Within TPSS, the aluminum antimonide AlSb ((001) biaxial strain, ε∥ = +1.6%, ε⊥ = 0) is found to have a strain energy Es of 5.281 meV/atom and a half-trace of the in-plane stress tensor (compression negative) of 1.746 GPa.

ordered GaP0.75Sb0.25 in Amm2 (in the In4P3Sb lattice) was studied in DFT-HSE06 (remark: doubtful: the step to a band edge, which was taken from another method's bands, may not hold here), where its theoretical Eg equals 0.00 eV.

Within DFT (LDA), the barium strontium titanium oxide BaSrTi2O6 in Pmm2 (+2.4% uniaxial deformation along [001], cell otherwise fixed) (remark: doubtful) is found to have a reciprocal of the direction-averaged inverse hole effective mass of 1.226 mₑ.

the lead hafnium oxide Pb4HfO6 in R-3c was studied in DFT-PBEsol, where its reciprocal of the direction-averaged inverse hole effective mass equals 0.816 mₑ.

ordered SnS0.5Se0.5 in C2/m was studied in DFT-PBEsol, where its E_f equals -0.45 eV per atom.

ZrMo3N4 in P-3m1 was studied in DFT-PBEsol, where its ρ equals 8.802 g cm⁻³, its mean nearest-neighbour (NN) spacing equals 2.168 angstrom, its cell parameter a equals 2.877 angstrom, its length of lattice vector c equals 11.46 angstrom and its average Zr-site bond length (6 nearest neighbors) equals 2.287 angstrom.

the tantalum molybdenum nitride TaMoN2 in P-6m2 was studied in MACE-MPA-0 (machine-learned potential), where its E_f equals -0.64 eV per atom.

Within PBE+D3(BJ), VWSSe3 in P3m1 (+2% isotropic strain within the (0001) plane) is found to have a density of states within about 0.2 eV of the Fermi energy of 0.202 states/eV per atom, a spin polarization P close to the Fermi level of -42.49 %, a largest atomic spin magnetic moment of 0.856 μB, a strain energy Es of 9.630 meV/atom and a half-trace of the in-plane stress tensor (compression negative) of 4.151 GPa.

Within HSE06@PBE, ordered Hf0.5Zr0.5Cl4 in P2 (+1% isotropic strain within the (100) plane) is found to have a theoretical Eg (direct) of 5.239 eV.

Within DFT-PBEsol, Mn3Fe4Co in C2/m (-1% uniaxial strain along [100]) is found to have a net magnetization of 1.69 μB per atom.

In the lab, CaS (Fm-3m) shows a highest zone-centre phonon of 229 cm⁻¹ (single crystal, infrared reflection). Within DFT-PBE, the calcium sulfide CaS in P6_3/mmc (remark: without LO-TO splitting) is found to have a highest Γ-point phonon frequency of 252 1/cm.

ordered Sn0.4375Ge0.125Si0.4375 in P3m1 (at 1 gigapascals) was studied in DFT-r2SCAN, where its volume equals 26.1 Å^3/atom.

Within MEAM (force field), hcp Cu (+1.6% isotropic strain within the (0001) plane) (remark: without LO-TO splitting) is found to have a highest Γ-point phonon frequency of 219 1/cm.

Within DFT-PBE, intermetallic Ni7Al2Ga2 in P-6m2 (-3% isotropic strain within the (0001) plane) is found to have a density of states within about 0.4 eV of the Fermi energy of 0.572 states/eV per atom, a strain energy Es of 27.65 meV/atom and a half-trace of the in-plane stress tensor (compression negative) of -12.32 GPa.

In2Ga2SSe3 in P3m1 (-1% biaxial strain in the (0001) plane) was studied in DFT (LDA), where its volume equals 24.8 Å^3/atom.

Within PET-OMat-S (machine-learned potential), the rubidium lithium tantalum oxide RbLiTa2O6 in Fm-3m is found to have a volume of 12.9 Å^3/atom.

Hf2ZrS6 in P-3m1 was studied in optB88-vdW, where its reciprocal of the direction-averaged inverse hole effective mass equals 0.711 mₑ.

CaCuOSe in Pmmm was studied in SevenNet-l3i5 (machine-learned potential), where its minimum optical phonon frequency ω_min at the Γ point (imaginary modes negative) equals -162.1 1/cm.

the yttrium tantalum niobium oxide Y2TaNbO8 in C2 (+1% isotropic strain within the (001) plane) was studied in DFT-PBEsol, where its volume equals 12.2 Å^3/atom.

Within DFT-PBEsol, MnVAs2Br2 in Pm (+1.5% shear, axes [010] and [001]) is found to have a mean nearest-neighbour (NN) spacing of 2.437 angstrom, a minimum first-shell distance around As of 2.373 angstrom and a maximum first-shell bond length around arsenic of 2.427 angstrom.

Within DFT-PBE, high quartz (SiO2) (-1% isotropic strain within the (10-10) plane) is found to have a strain energy Es of 1.910 meV/atom and a half-trace of the in-plane stress tensor (compression negative) of -2.089 GPa.

the iridium nickel silicide Ir3NiSi8 in R-3m was studied in LAK (remark: doubtful: it includes the strain energy of another functional's geometry), where its E_f equals -0.41 eV per atom.

Within DFT-PBE, ordered W0.5Mo0.5N in P-3m1 (+2% isotropic strain within the (0001) plane) is found to have a density of states within about 0.2 eV of the Fermi energy of 0.461 states/eV per atom, an average vF of 6.929 10⁵ m/s and a half-trace of the in-plane stress tensor (compression negative) of 12.07 GPa.

Within DFT-PBEsol, WSi3O8 in C2 is found to have an E_f of -2.47 eV per atom.